Calculated properties

| Compound | Space group | System | Theory | Cell volume per atom [A^3/atom] | experiment |
|---|---|---|---|---|---|
| Fe$_7$Co$_6$Ni | P2/m | +0.5% biaxial strain parallel to (001) | PET-OMat-S (machine-learned potential) | 11.5 | - |
| 2H-NbSe$_2$ | - | -1% biaxial strain parallel to (0001) | r2SCAN+D3(BJ) | 21.4 | unstrained NbSe2 (P63/mmc): volume 21.44 Å³/atom (diffraction) |
| Si$_3$Fe | Fm$\bar{3}$m | - | MACE-MPA-0 (machine-learned potential) | 12.2 | - |
| Sr2TiOsS6 | I4/m | - | PW91 | 21.0 | - |
| In | Pm$\bar{3}$m | - | SevenNet-l3i5 (machine-learned potential) | 29.4 | In (I4/mmm): volume 25.49 Å³/atom (diffraction) |
| K$_2$TiWO$_6$ | Amm2 | - | PBEsol | 12.3 | - |
| Ti4C3N | R-3m | - | PET-OMat-S (machine-learned potential) | 10.0 | - |
| TaWC | P3m1 | - | PET-OMat-S (machine-learned potential) | 13.3 | - |